First-principles data

formula; space group; case; functional; remark; atomic volume [Å³ per atom]; observed
Cu3Au-type Ir3Zr; -; -; HSE; -; 15.3; volume = 15.29 Å³/atom (diffraction)
tetragonal ordered In0.25Al0.75Sb; I-42m; +2% (100) biaxial strain; PET-OMAD-S (machine-learned potential); -; 30.9; -
hexagonal zirconium selenide (Zr2Se); P6_3/mmc; +1.5% (11-20) biaxial strain; HSE; -; 22.0; unstrained Zr2Se (Pnnm): volume = 19.91 Å³/atom (diffraction)
rhombohedral gallium scandium oxide (Ga3ScO6); R-3; -; r²SCAN+D3(BJ); -; 10.4; -
Y2AuZn; P4/mmm; -; rMS-RPBEl; -; 23.1; -
LaYAg2; Amm2; -; r²SCAN; -; 26.7; -
monoclinic ScGe2SbSe5; Cm; -; HSE; -; 25.4; -
TiNb2N3; Cm; -; GGA-PBEsol; -; 10.3; -
tetragonal MoPt2Cu intermetallic; P4/mmm; -; GGA-PBEsol; -; 14.1; -
orthorhombic lead cadmium sulfide (PbCdS2); Pmn2_1; at 1 gigapascals; GGA-PBEsol; -; 22.5; -
orthorhombic AlGa2IrSc3Ge2; Amm2; -; HSE; -; 17.4; -
orthorhombic Y2Fe2Ga intermetallic; Immm; -; SevenNet-0 (machine-learned potential); doubtful: it relaxed to a cell whose proportions differ from the given one's by over 8%; 18.6; -
Zr2Ga; I4/mmm; -; N12; -; 19.6; Zr2Ga (I4/mcm): volume = 20.39 Å³/atom (diffraction)
orthorhombic potassium lithium telluride (KLiTe); Pnma; -; r²SCAN+rVV10; -; 28.5; KLiTe (P4/nmm): volume = 30.12 Å³/atom (diffraction)
cubic NbNiCo4 intermetallic; F-43m; -; MACE-MPA-0 (machine-learned potential); -; 12.1; -
orthorhombic V5Ru intermetallic; Cmmm; +1.5% (100) biaxial strain; HSE; -; 13.0; -
Si4CGe3; P-4m2; -; GFN1-xTB (tight binding); -; 19.4; -
cubic Hf3N4; I-43d; -1.5% uniaxial strain along [110]; HISS; -; 10.6; unstrained Hf3N4 (I-43d): volume = 10.75 Å³/atom (diffraction)
orthorhombic ruthenium boride (RuB2); Pmmn; -; GGA-PBEsol; -; 8.8; volume = 8.97 Å³/atom (diffraction)
orthorhombic tantalum vanadium nitride (Ta2VN3); Ima2; -; PET-OMat-S (machine-learned potential); -; 10.8; -
orthorhombic HfPd intermetallic; Cmcm; -; GGA-PBEsol; -; 18.1; -
tetragonal yttrium bismuth oxide (Y2BiO2); I4/mmm; -; HSE; -; 20.1; -
Ca2BiBr; R-3m; +1% uniaxial strain along [0001]; r²SCAN; -; 33.2; -
TlTeS; Cmcm; at 4.5 GPa; HSE; doubtful: it relaxed to a cell whose proportions differ from the given one's by over 8%; 25.1; -